DFT results

[HSE06] orthorhombic TlPbPSe₄ in Pna2₁, No. 33: calculated E_g = 1.8 eV
[HSE06] tetragonal Sr₂GaNbO₆ in I4/m, No. 87: calculated E_g = 5.0 eV; vs expt.: band gap 3.8 eV (powder, diffuse reflectance)
[r²SCAN] Hf5N4 in R-3m: calculated E_g = 0.0 eV
[r²SCAN] orthorhombic Ti₈Rh₇Al₁₅ in Imm2, No. 44: calculated E_g = 0.0 eV
[HSE06] rhombohedral Tl₂U₃NpO₁₂ in R-3m, No. 166: calculated E_g = 2.7 eV
[r²SCAN+U] orthorhombic NaCu₂O₂ in Pnma, No. 62: calculated E_g = 1.4 eV; vs expt.: optical gap 2.25 eV (for light polarised along the Cu²⁺ chains, between 7 and 300 K, by spectroscopic ellipsometry, on a single crystal)
[HSE06] SeF in P1: calculated E_g = 2.0 eV
[HSE06] Ag2CdSnSeS3 in Cm: calculated E_g = 1.1 eV
[r²SCAN+rVV10] tetragonal Li₄Ba₂InBi₃ in P-4m2, No. 115: calculated E_g = 0.0 eV
[HSE06] monoclinic Cs₂CaThTe₄ in P2/m, No. 10: calculated E_g = 1.9 eV
[HSE06] monoclinic Na₂ScNpTe₄ in P2/m, No. 10: calculated E_g = 1.4 eV
[HSE06] monoclinic Cu₂Ga₂TeS₃ in C2, No. 5: calculated E_g = 1.8 eV